Calculated properties

Ga2AsCl (Pmn21) by PET-OMAD-S (machine-learned potential) => formation enthalpy -0.40 eV atom⁻¹
orthorhombic ordered AlP0.75As0.25 (I212121, orthorhombic) by PBE+rVV10L (remark: doubtful: it includes the strain energy of another functional's geometry) => formation enthalpy -0.57 eV atom⁻¹
hexagonal RhCo (P-6m2, hexagonal) by GGA-PBEsol => formation enthalpy 0.07 eV atom⁻¹
rhombohedral GST124 (R3m, rhombohedral) by r2SCAN+rVV10 => formation enthalpy -0.10 eV atom⁻¹ [experimental value: GeSb2Te4 (layered tetradymite-like, R-3m): formation enthalpy -79.14 kJ/mol (298 K, silver-saturated, extrapolated from 455-505 K, EMF of galvanic cells)]
orthorhombic K2ReI3Cl3 (Fmm2, orthorhombic) by GGA-PBE => formation enthalpy -1.03 eV atom⁻¹
c-boron nitride by r2SCAN meta-GGA (remark: doubtful: it includes the strain energy of another functional's geometry) => formation enthalpy -1.36 eV atom⁻¹ [experimental value: formation enthalpy -266.9 kJ/mol (powder, 298.15 K, fluorine bomb calorimetry)]
trigonal LiCuSn2 (P-3m1, trigonal) by MACE-MPA-0 (machine-learned potential) => formation enthalpy -0.13 eV atom⁻¹
orthorhombic Li2In2Ta3NbN8 (C222, orthorhombic) by SevenNet-0 (machine-learned potential) => formation enthalpy -0.65 eV atom⁻¹
orthorhombic ordered W0.5Mo0.5N (Pnnm, orthorhombic) by GGA-PBE => formation enthalpy -0.31 eV atom⁻¹
cubic ordered Na0.75Li0.25H (Pm-3m, cubic) by PBEsol+D3(BJ) => formation enthalpy -0.29 eV atom⁻¹
orthorhombic ordered AlAs0.25Sb0.75 (Amm2, orthorhombic) by DFT-LDA => formation enthalpy -0.25 eV atom⁻¹
rhombohedral BiAlO3 by r2SCAN meta-GGA (remark: doubtful: it includes the strain energy of another functional's geometry) => formation enthalpy -2.34 eV atom⁻¹
cubic ordered Hf0.5Zr0.5Mo2 (F-43m, cubic) by GGA-PBE => formation enthalpy -0.16 eV atom⁻¹
tetragonal Mg2HfTiO6 (P4mm, tetragonal) by SevenNet-l3i5 (machine-learned potential) => formation enthalpy -2.81 eV atom⁻¹
tetragonal Sr2ZrMnO6 (P4/mmm, tetragonal) by GGA-PBEsol (remark: not the ground state; doubtful: it includes the strain energy of another functional's geometry) => formation enthalpy -2.86 eV atom⁻¹
orthorhombic ordered Hf0.5Ti0.5N (Pmmn, orthorhombic) by r2SCAN meta-GGA => formation enthalpy -1.97 eV atom⁻¹
monoclinic ordered Mg0.2Zn0.8O (Cm, monoclinic) by GGA-PBEsol => formation enthalpy -1.73 eV atom⁻¹
rock-salt SrS (Fm-3m) by GGA-PBE => formation enthalpy -2.16 eV atom⁻¹ [experimental value: formation enthalpy -473 kJ/mol (298 K, thermochemical tables)]
monoclinic InSn (C2/m, monoclinic) by PET-OMAD-S (machine-learned potential) (remark: doubtful) => formation enthalpy -0.01 eV atom⁻¹
monoclinic NiCu2Au (P2/m, monoclinic) by DFT-LDA => formation enthalpy 0.05 eV atom⁻¹
orthorhombic SnSi2 (Imm2, orthorhombic) by GGA-PBEsol => formation enthalpy 0.11 eV atom⁻¹
monoclinic Zr2CoNiSi4 (Pm, monoclinic) by GGA-PBEsol => formation enthalpy -0.62 eV atom⁻¹
La2Y2Sc3AlO12 (P-4) by MACE-MPA-0+D3(BJ) (machine-learned potential) => formation enthalpy -3.63 eV atom⁻¹
HfTiSi2Te8, 2D slab by GGA-PBE => formation enthalpy -0.38 eV atom⁻¹
Cs2CdS2O6 (R-3m) by DFT-LDA (remark: doubtful: it includes the strain energy of another functional's geometry) => formation enthalpy -1.81 eV atom⁻¹
Cs3KNa4Se4 (P-43m) by PBEsol+D3 => formation enthalpy -1.08 eV atom⁻¹
Hg5Se2Te3 (R3m) by GGA-PBEsol => formation enthalpy -0.14 eV atom⁻¹
hexagonal LiCuS (P63/mmc, hexagonal) by GGA-PBE => formation enthalpy -0.70 eV atom⁻¹
trigonal ScGe2SbTe5 (P3m1, trigonal) by GGA-PBEsol (remark: doubtful: it includes the strain energy of another functional's geometry) => formation enthalpy -0.40 eV atom⁻¹
zircon-type scandium orthophosphate by SevenNet-l3i5+D3(BJ) (machine-learned potential) => formation enthalpy -2.97 eV atom⁻¹
Ga5P2As3 (Imm2) by PBEsol+D3(BJ) (remark: doubtful: it includes the strain energy of another functional's geometry) => formation enthalpy -0.29 eV atom⁻¹
trigonal Hf2SSe2Te (P3m1, trigonal) by r2SCAN+D3(BJ) => formation enthalpy -1.48 eV atom⁻¹